{"compound": "wolframite-type NiMoO4", "space_group": "P2/c", "system": "-3% biaxial strain in the (001) plane", "method": "DFT-PBEsol", "remark": "not the ground state", "net magnetization [Bohr magnetons per atom]": 0.33}
{"compound": "CrCo4", "space_group": "#87", "method": "PBEsol+DMFT", "largest paramagnetic-state d-shell local moment at long times [μB]": 0.736, "max. d-shell μ_inst [μB]": 2.295, "quasiparticle mass renormalization": 1.951}
{"compound": "Ba5Ta4O15", "space_group": "P-3m1", "system": "+1.6% uniaxial strain along [1-100], other dimensions held", "method": "DFT-PBEsol", "remark": "without LO-TO splitting", "highest phonon wavenumber at q = 0 (without LO–TO splitting) [cm⁻¹]": 840}
{"compound": "Pb2In2O5", "space_group": "P4/mmm", "method": "DFT-PBEsol", "volume [Å³ per atom]": 15.3}
{"compound": "BaMoPO6", "space_group": "#149", "method": "PBEsol+U", "remark": "not the ground state", "largest atomic spin magnetic moment [μB]": 0.955}
{"compound": "SbTe", "space_group": "#139", "method": "PET-OMat-S (machine-learned potential)", "lowest q = 0 optical phonon frequency ν_opt (minus sign if imaginary) [cm⁻¹]": 35.33}
{"compound": "LuIn3GaN5", "space_group": "#160", "method": "DFT-r2SCAN", "lowest q = 0 optical phonon frequency ν_opt (minus sign if imaginary) [cm⁻¹]": 46.06, "lattice thermal conductivity at 300 K, averaged over x, y and z [W m-1 K-1]": 38.20, "lattice contribution to the thermal conductivity normal to the c axis at 300 K [W m-1 K-1]": 45.26, "lattice thermal conductivity (κ_xx + κ_yy + κ_zz)/3 at 300 K with one isotope per element [W m-1 K-1]": 38.68}
{"compound": "Ga4Al2N5Sb", "space_group": "#156", "method": "DFT-HSE06", "E_f [eV per atom]": -0.51}
{"compound": "CaFeOS", "space_group": "P21", "method": "PBEsol+SOC", "net magnetization [Bohr magnetons per atom]": 0.00}
{"compound": "ZrCuIn", "space_group": "P63mc", "system": "on the lattice of ZrAuIn", "method": "DFT-PBEsol", "lowest q = 0 optical phonon frequency ν_opt (minus sign if imaginary) [cm⁻¹]": 84.68}
{"compound": "PdNiSi4", "space_group": "#166", "method": "DFT-HSE06", "remark": "without LO-TO splitting", "highest phonon wavenumber at q = 0 (without LO–TO splitting) [cm⁻¹]": 361}
{"compound": "In2Ga5AlN8", "space_group": "#156", "method": "DFT (LDA)", "remark": "doubtful: it includes the strain energy of another functional's geometry", "E_f [eV per atom]": -0.85}
{"compound": "fct iron platinum", "system": "uniaxial strain ε = +2% along [100]", "lab value": "FePt (P4/mmm): ordered moment = 2.8 μB (for Fe, by neutron diffraction, on a bulk sample)", "method": "DFT-HSE06", "density of states within about 0.2 eV of the Fermi energy [states/eV per atom]": 0.426, "spin polarization around the Fermi energy [%]": -52.45, "largest atomic spin magnetic moment [μB]": 3.514, "strain-induced change in total energy [meV atom⁻¹]": 4.114, "uniaxial stress (tension positive) [GPa]": 4.769}
{"compound": "Ta2RuAl3", "space_group": "#166", "system": "at the lattice parameters of Hf2RuAl3", "method": "DFT-PBEsol", "intrinsic resistivity at 300 K [μΩ·cm]": 83.4}
{"compound": "Hf2NbSi", "space_group": "P4/mmm", "method": "DFT-PBEsol", "E_f [eV per atom]": -0.39}
{"compound": "Zn4Cu4As3P", "space_group": "#107", "method": "DFT-PBEsol", "remark": "without LO-TO splitting", "highest phonon wavenumber at q = 0 (without LO–TO splitting) [cm⁻¹]": 306}
{"compound": "V2Co", "space_group": "#140", "method": "DFT-HSE06", "E_f [eV per atom]": 0.13}
{"compound": "AgBiO2", "space_group": "C2/m", "method": "DFT-PBEsol", "volume [Å³ per atom]": 18.0}
{"compound": "ordered Sn0.5Ge0.25Si0.25", "space_group": "#25", "method": "DFT-PBEsol", "volume [Å³ per atom]": 27.7}
{"compound": "NaMgRhH6", "space_group": "F-43m", "method": "MACE-MPA-0 (machine-learned potential)", "bulk modulus B_0 [GPa]": 52}
{"compound": "BaSrBiAsO6", "space_group": "#146", "method": "DFT-HSE06", "calculated band-gap energy [eV]": 2.83}
{"compound": "PdPt2Sb2", "space_group": "R-3m", "system": "+2% uniaxial strain along [1-100]", "method": "DFT-r2SCAN", "density of states within about 0.2 eV of the Fermi energy [states/eV per atom]": 0.356, "strain-induced change in total energy [meV atom⁻¹]": 1.637, "uniaxial stress (tension positive) [GPa]": 1.313}
{"compound": "ScTiIr", "space_group": "#189", "method": "HSE03", "density of states within about 0.2 eV of the Fermi energy [states/eV per atom]": 0.924}
{"compound": "PdAu2Zn2", "space_group": "#166", "system": "-1.5% biaxial strain parallel to (0001)", "method": "DFT-HSE06", "density of states within about 0.2 eV of the Fermi energy [states/eV per atom]": 0.167, "strain-induced change in total energy [meV atom⁻¹]": 5.258, "average in-plane stress (tensile positive) [GPa]": -3.545}